* B19 TiPd: revPBE spin magnetic moment of Ti 0.00 μ_B
* orthorhombic CsTmZnTe3 in Cmcm: BLYP a-axis length 4.529 Å, unit cell dimension b 17.807 Å, cell parameter along the c axis 11.960 Å; vs observed: a = 4.347, b = 16.712, c = 11.516 Å (153 K, diffraction, on the paper's own axes)
* monoclinic Na7Co2O6 in C2/c: r2SCAN a-axis length 14.561 Å, unit cell dimension b 5.709 Å, cell parameter along the c axis 10.491 Å, unit cell parameter beta 105.27 deg
* Cr2AlC MAX phase in P63/mmc: r2SCAN+D4 (remark: in its own antiferromagnetic order) magnetization M 0.00 μB per atom